DFT results

crystal	symmetry	case	method	volume [Å^3/atom]	measured
AgGa0.233Rh0.767O2	R-3m	random alloy	r²SCAN	12.6	-
indium disilicate	No. 12	-	r²SCAN	12.0	volume 11.89 Å³/atom (300 K, diffraction)
Ca4Bi2O9	No. 165	-	r²SCAN	14.4	-
BaxSr1−xMoO4 (x = 0.75)	No. 88	random alloy	r²SCAN	16.2	-
silver metagermanate	No. 19	-	r²SCAN	14.3	-
β-Y2Si2O7	C2/m	-	r²SCAN	13.0	volume 12.92 Å³/atom (280 K, diffraction)
Sc0.5Zr0.5Ir3B4	P63/m	random alloy	r²SCAN	10.9	-
diniobium carbide	No. 164	-	r²SCAN	14.1	-
Zr2Se	No. 58	-	r²SCAN	20.3	volume 19.91 Å³/atom (diffraction)
tungstenite (tungsten disulfide)	No. 194	-	r2SCAN+rVV10	18.1	volume 17.68 Å³/atom (diffraction)
Sm2CoScO6	No. 14	-	r2SCAN+U	11.5	-
ZnGeAsP	I212121	-	r²SCAN	21.2	-
ZrGexSi1−xO4 (x = 0.65)	No. 88	random alloy	r²SCAN	10.3	-
scheelite-type SrZnF4	-	-	r²SCAN	14.4	volume 14.42 Å³/atom (diffraction)
Nb0.25Al0.75B2	P6/mmm	random alloy	r²SCAN	8.7	-
EuSb2F12	C2	-	r2SCAN+rVV10	14.8	-